r²SCAN+rVV10 run on hexagonal InS (indium monosulfide) (P63/mmc) finished: volume = 26 Å³ per atom [experiment: InS (Pnnm): volume = 23.29 Å³/atom (diffraction)]